Formula, Symmetry, System, experimental value, Theory, Remark, Result
NbMg2O3, No. 164, fixed Mg2VO3 cell, -, GGA-PBEsol, -, D(E) averaged from about 0.2 eV below to about 0.2 eV above E_F 0.155 states/eV per atom
Nb3BC3, Imm2, -, -, GGA-PBEsol, -, E_f -0.24 eV atom⁻¹
Al7As3Sb4, No. 160, -, -, HSE, -, theoretical E_g^dir 1.116 eV
Sn4S4Se3Te, No. 156, -, -, rev-vdW-DF2, -, E_f -0.37 eV atom⁻¹
Mo3V2Nb4, No. 164, "under biaxial strain of +2% in the (0001) plane, other dimensions fixed", -, GGA-PBEsol, doubtful, total energy per atom referenced to zero strain 16.89 meV/atom
PtRh3Y4, No. 123, under biaxial strain of +2% in the (110) plane, -, r²SCAN, -, D(E) averaged from about 0.2 eV below to about 0.2 eV above E_F 0.489 states/eV per atom; average of the two in-plane principal stresses (tension taken as positive) 3.464 GPa
CoU2C2, No. 139, -, -, r²SCAN, -, frequency of the lowest Γ-point optical mode (negative values denote imaginary frequencies) 85.82 cm-1
BiGaPt2Zr2, No. 122, under biaxial strain of +1% in the (110) plane, -, GGA-PBEsol, -, directional harmonic mean hole mass ⟨1/m_h*⟩⁻¹ 0.460 mₑ; total energy per atom referenced to zero strain 2.913 meV/atom; average of the two in-plane principal stresses (tension taken as positive) 2.189 GPa
C4H6N2Te2Ge, No. 59, -, -, HSE06+D3, -, theoretical E_g^dir 3.821 eV
VHf2S6, No. 148, pressure: 1 GPa, -, AM05+SOC, -, magnetic moment per atom 0.11 μB per atom
NiUP2, No. 129, -, -, GGA-PBEsol, -, density 9.736 g/cm³; average nearest-neighbour interatomic distance 2.502 Å; a-axis length 3.695 Å; c 8.960 Å; mean first-shell distance ⟨R⟩ for the P site 2.575 Å
GaNiCr4C2, No. 187, -0.75% uniaxial deformation along [11-20], -, r²SCAN, -, D(E) averaged from about 0.2 eV below to about 0.2 eV above E_F 0.957 states/eV per atom; total energy per atom referenced to zero strain 0.649 meV/atom; σ_uniaxial (tensile > 0) -2.477 GPa
CoPdNi3, Imm2, -, -, GGA-PBEsol, -, maximum first-shell bond length around cobalt 2.761 Å
NbBaS3, No. 221, under biaxial strain of +0.5% in the (001) plane, -, PET-MAD-S 1.6 (machine-learned potential), -, volume 23.4 Å³/atom
Mo4ZrHfO16, No. 5, under biaxial strain of -1% in the (001) plane, -, r²SCAN, -, a-axis length 11.39 Å; unit-cell edge length b 7.778 Å; c 7.456 Å; density 5.372 g/cm³; average nearest-neighbour interatomic distance 1.828 Å; shortest Hf–neighbor distance in the first coordination shell 2.089 Å
Ga2Ca2O5, No. 46, under biaxial strain of -1% in the (001) plane, -, GGA-PBEsol, -, theoretical E_g^dir 2.500 eV
CCl3F3Si, No. 12, -, -, LDA, -, conduction-band effective mass 1.22 mₑ
C10H20MgO12, P-1, at 0.5 GPa, -, rVV10, -, frequency of the lowest Γ-point optical mode (negative values denote imaginary frequencies) 58.53 cm-1
MoSeTe, No. 8, under biaxial strain of -0.5% in the (100) plane, -, HSE06@PBE, -, theoretical bandgap energy 1.21 eV
Sc2NiAlO6, R3, -, -, r²SCAN, -, volume 10.0 Å³/atom
GaZnAg2Y4, No. 166, -, -, PET-OMat-S (machine-learned potential), -, G_Hill 27.61 GPa; modulus of elasticity (Hill average) 72.19 GPa; elastic tensor component C11 104.0 GPa; elastic tensor component C12 44.70 GPa; elastic tensor component C13 39.43 GPa; elastic tensor component C33 106.7 GPa
CuCaAs, No. 187, -, -, r²SCAN, -, frequency of the lowest Γ-point optical mode (negative values denote imaginary frequencies) 108.6 cm-1
AlFe3SiGe, No. 129, -, -, r²SCAN, -, E_f -0.08 eV atom⁻¹
YLaO3, No. 148, "under biaxial strain of +1.5% in the (11-20) plane, other dimensions fixed", -, HSE, -, average nearest-neighbour interatomic distance 2.297 Å; shortest Y–neighbor distance in the first coordination shell 2.274 Å; maximum first-shell bond length around yttrium 2.352 Å
Ru2SrO6, No. 162, under biaxial strain of +0.75% in the (11-20) plane, "unstrained Ru2SrO6 (P-31m): a = 5.201, c = 5.23 Å (293 K, X-ray powder diffraction)", r²SCAN, -, a-axis length 5.287 Å; c 5.155 Å; density 5.172 g/cm³; average nearest-neighbour interatomic distance 1.999 Å; shortest Ru–neighbor distance in the first coordination shell 1.928 Å; maximum first-shell bond length around ruthenium 1.936 Å
VTaSi6C8, No. 6, -, -, r²SCAN, -, shortest Ta–neighbor distance in the first coordination shell 2.042 Å; maximum first-shell bond length around tantalum 2.102 Å
FeLa3Mg, No. 221, -, -, r²SCAN, -, a-axis length 5.336 Å; density 5.432 g/cm³; average nearest-neighbour interatomic distance 2.889 Å
hexagonal C40 TiSi2, -, -, -, r²SCAN, -, D(E) averaged from about 0.2 eV below to about 0.2 eV above E_F 0.368 states/eV per atom
Ni, No. 225, -, "Debye temperature 450 K (face-centered cubic, calorimetric, low-temperature specific heat)", GGA-PBEsol, -, Debye temperature Θ_D from the average sound velocity 514.9 K
SrIrPd, Imma, -, -, HSE, -, bulk modulus K 116 GPa
ZrCaTeO6, No. 149, -, -, PET-OMat-S (machine-learned potential), without LO-TO splitting, maximum zone-center phonon frequency (no LO-TO splitting) 647 cm-1
Lu3CaSe4, No. 65, -, -, SevenNet-0 (machine-learned potential), -, G_Hill 28.31 GPa; modulus of elasticity (Hill average) 75.33 GPa; ν_VRH 0.330; longitudinal wave velocity of the polycrystalline aggregate 3.779 km s⁻¹; transverse acoustic velocity v_T in polycrystalline form 1.902 km s⁻¹; Debye temperature Θ_D from the average sound velocity 222.1 K